First-principles data

formula & symmetry & system & observed & method & theoretical smallest valence-to-conduction band gap at the same k-point [eV] \\
\hline
CaAgTeCl & R-3m & - & - & HSE06+D3 & 2.625 \\
IrLiSe2 & R-3m, no. 166 & +3% biaxial strain in the (11-20) plane, other dimensions held & - & HSE06 & 1.852 \\
hexagonal BaPdO$_3$ & P6$_3$mc, #186 & [11-20] axis strained uniaxially by +2.4% & - & B3PW91 & 3.773 \\
ilmenite-type zinc metagermanate & R-3, #148 & under biaxial strain of +1.2% in the (0001) plane & - & HSE06 & 4.423 \\
orthorhombic Ca$_2$PN$_3$ & Cmc2$_1$, #36 & - & - & HSE06 & 3.788 \\
rutile SnO2 & P42/mnm & -4.5% uniaxial strain along [110] & unstrained SnO2 (rutile, P42/mnm): band gap 3.7 eV (0 K) & HSE06 & 3.062 \\
triclinic ordered LiSrBr$_{0.5}$Cl$_{2.5}$ & P1, #1 & - & - & HSE06 & 6.264 \\
CsKS & R-3m & on the lattice of CsRbS & - & WC & 2.195 \\
hexagonal gallium phosphide & - & under biaxial strain of -2.25% in the (11-20) plane & GaP (P63mc): band gap 2.19 eV (nanostructure, film, 10 K, photoluminescence excitation) & DD-RSH-CAM & 1.987 \\
tetragonal NaAg$_4$Cl$_5$ & I4/mmm, #139 & - & - & PBEsol+D3(BJ) & 2.658 \\
tetragonal Na$_2$Bi$_2$O$_2$SSe & P4mm, #99 & [001] axis strained uniaxially by +1.5% & - & OFR2 & 1.499 \\
alpha-zinc diphosphide & - & [001] axis strained uniaxially by -0.75% & unstrained ZnP2 (P41212): smallest direct gap 2.46 eV (optical spectra) & HSE06 & 2.257 \\